Computed values

[r²SCAN] HfNiPb (Pnma): average volume per atom = 18.8 Å³ per atom
[r²SCAN] IrNiCu2 intermetallic (C2/m), under biaxial strain of -2% in the (100) plane: length of lattice vector a = 8.730 angstrom, lattice constant b = 2.515 angstrom, lattice parameter c = 4.346 angstrom, ρ = 13.40 g/cc, ⟨dNN⟩ = 2.492 angstrom, shortest bond length from Ni to its first coordination sphere = 2.510 angstrom
[RPA@r²SCAN] Sc2CI2 (R-3m), initial space group R-3m: enthalpy of formation = -1.20 eV per atom
[r²SCAN] tantalum nickel silicide (Ta2NiSi3) (Fmmm), fixed Zr2NiSi3 cell: electronic density of states near the Fermi level (within about 0.4 eV) = 0.529 states/eV per atom
[HSE06] Sc4PtNi2Sn (R-3m) (remark: without LO-TO splitting): top zone-centre optical mode = 254 cm^-1
[PET-OMat-S (machine-learned potential)] Hf4WMn5 (P4/mmm): enthalpy of formation = -0.15 eV per atom
[r²SCAN+rVV10] hafnium vanadium sulfide (Hf2VS6) (R-3), at 2 gigapascals: spin polarization near the Fermi level = 91.02 %, largest atomic spin magnetic moment = 1.209 μ_B
[optB88-vdW] C5BCl2MnO5 (Fdd2), at 1 gigapascals: average volume per atom = 14.6 Å³ per atom [measured: C5BCl2MnO5 (Fdd2) at ambient pressure: volume 17.30 Å³/atom (173 K, diffraction)]
[PET-OMat-S+D3(BJ) (machine-learned potential)] indium aluminum arsenide (In3AlAs4) (Cm): average volume per atom = 27.0 Å³ per atom
[rVV10] platinum selenide (Pt2Se3) (R-3m): electronic density of states near the Fermi level (within about 0.2 eV) = 0.546 states/eV per atom, polycrystalline shear modulus in the Voigt-Reuss-Hill approximation = 27.56 GPa, Hill-averaged Young's modulus = 73.16 GPa, C11 = 123.4 GPa, C12 = 67.29 GPa, C13 = 50.75 GPa
[r²SCAN+rVV10] HgBi2O4 (C2/m) (remark: doubtful: it relaxed to a cell whose proportions differ from the given one's by over 8%): hole effective mass mh* harmonically averaged over directions = 1.484 m_e
[PET-MAD-S 1.6 (machine-learned potential)] ZnGa2Po4 (Aem2): average volume per atom = 33.1 Å³ per atom
[MACE-MPA-0 (machine-learned potential)] ytterbium scandium oxide (Yb2Sc2O) (P4/mmm), at 8 gigapascals: average volume per atom = 20.1 Å³ per atom
[M08-HX] beryllium mercury lead selenide (BeHgPbSe4) (C2): computed band gap = 2.89 eV
[r²SCAN-L] silver aluminum fluoride (Ag3AlF8) (C222), under uniaxial strain of +2% in the [100] direction: electronic density of states near the Fermi level (within about 0.4 eV) = 0.515 states/eV per atom
[r²SCAN] Sr6AgPt (P-3): enthalpy of formation = -0.34 eV per atom